Calculated properties

We ran DFT (PBE) on a 2D sheet of PbSe (in-plane strain: +1.2%, biaxial) and found that its electron effective mass is 0.13 m_0.
We ran DFT (PBE) on Mn6ZrSi6 [P6/mmm] and found that its magnetic moment is 0.80 μB per atom.
When Al2GaIn3N6 [Cm] (under uniaxial strain of -1% in the [100] direction) is calculated with DFT (PBEsol), the V/N is 13.0 Å3/atom.
When InYTeSe [R3m] is calculated with DFT (PBEsol), the heat of formation is -1.12 eV per atom.
We ran HSE06@PBE on PdBa4O6 [R-3c] ((10-10) plane strained biaxially by +2.4%, remaining dimensions unchanged) and found that its calculated smallest valence-to-conduction band gap at the same k-point is 2.895 eV.
We ran DFT (PBE) on Bi2O2Se [I4/mmm] (pressure: 1.5 GPa) and found that its hole effective mass (harmonic mean over directions) is 0.489 m_0. In the lab, Bi2O2Se (I4/mmm) at ambient pressure shows a hole mass of 0.3 m_e (single crystal, transverse, ARPES).
When TiMo3Se8 [Pmm2] is calculated with PBE+D3(BJ), the V/N is 19.9 Å3/atom.
When hexagonal WS2 (+3% (0001) biaxial strain) is calculated with rVV10, the out-of-plane strain normal to (0001) is -1.285 %.